First-principles data

Within r²SCAN+U, Ni7PbB16O32 (C2) is found to have a max. atomic moment of 1.73 μB, a saturation magnetization of 0.05 T and an E(lowest non-FM order) − E(FM) of -5 meV per magnetic atom.

quaternary Heusler CoFeVSi was studied in r2SCAN, where its max. atomic moment equals 1.26 μB, its saturation magnetization equals 0.52 T, its absolute value of the spin polarization at E_F equals 89 % and its E(lowest non-FM order) − E(FM) equals 64 meV per magnetic atom. Experimentally, CoFeVSi (alloy, Fm-3m) has a saturation moment per atom of 0.525 μB (film, 10 K, saturation magnetisation).

In2Zr6N (Fm-3m) was studied in r2SCAN (remark: the magnetic order is undecided), where its max. atomic moment equals 0.06 μB, its saturation magnetization equals 0.06 T, its absolute value of the spin polarization at E_F equals 68 % and its E(lowest non-FM order) − E(FM) equals 3 meV per magnetic atom.

GdTeI (Pmmn) was studied in r²SCAN+rVV10, where its max. atomic moment equals 7.02 μB, its saturation magnetization equals 0.00 T and its E(lowest non-FM order) − E(FM) equals -4 meV per magnetic atom.

Within r2SCAN, RuY3O7 (C222_1) is found to have a max. atomic moment of 1.56 μB, a saturation magnetization of 0.00 T and an E(lowest non-FM order) − E(FM) of -15 meV per magnetic atom.

tau-boride Co21Mo2B6 was studied in r2SCAN, where its max. atomic moment equals 2.12 μB, its saturation magnetization equals 1.03 T, its absolute value of the spin polarization at E_F equals 44 % and its E(lowest non-FM order) − E(FM) equals 20 meV per magnetic atom.

Within r2SCAN, CoBe15S16 (I-43m) (remark: the magnetic order is undecided) is found to have a max. atomic moment of 2.30 μB, a saturation magnetization of 0.07 T and an E(lowest non-FM order) − E(FM) of -1 meV per magnetic atom.

Within r2SCAN, Ir2Ba3LiO9 (P6_3/mmc) (remark: the magnetic order is undecided) is found to have a max. atomic moment of 0.81 μB and a saturation magnetization of 0.00 T.

Within r²SCAN+rVV10, OsHg7Tl16Te16 (P1) is found to have a max. atomic moment of 1.04 μB, a saturation magnetization of 0.00 T and an E(lowest non-FM order) − E(FM) of -9 meV per magnetic atom.

HfPdF6 (R-3) was studied in r²SCAN+rVV10, where its max. atomic moment equals 1.46 μB, its saturation magnetization equals 0.00 T and its E(lowest non-FM order) − E(FM) equals -5 meV per magnetic atom.

Within r2SCAN, AlCo4Hf (F-43m) is found to have a max. atomic moment of 1.53 μB, a saturation magnetization of 0.79 T, an absolute value of the spin polarization at E_F of 62 % and an E(lowest non-FM order) − E(FM) of 53 meV per magnetic atom.

Within PBE0, PdCa7Sr24O32 (R3m) (remark: the magnetic order is undecided) is found to have a max. atomic moment of 1.17 μB and a saturation magnetization of 0.02 T.

Within r2SCAN, VMgO3 (Cmcm) is found to have a max. atomic moment of 0.71 μB, a saturation magnetization of 0.00 T and an E(lowest non-FM order) − E(FM) of -1 meV per magnetic atom.

Within r2SCAN, MoSi35C36 (P3m1) is found to have a max. atomic moment of 0.94 μB, a saturation magnetization of 0.00 T and an E(lowest non-FM order) − E(FM) of -5 meV per magnetic atom.

antiperovskite CuCo3N was studied in r2SCAN, where its max. atomic moment equals 1.57 μB, its saturation magnetization equals 1.11 T, its absolute value of the spin polarization at E_F equals 50 % and its E(lowest non-FM order) − E(FM) equals 78 meV per magnetic atom.

FeDyBr (R-3m) was studied in r2SCAN (remark: 4f moments left out; the magnetic order is undecided), where its max. atomic moment equals 1.73 μB, its saturation magnetization equals 0.19 T, its absolute value of the spin polarization at E_F equals 67 % and its E(lowest non-FM order) − E(FM) equals 0.0 meV per magnetic atom.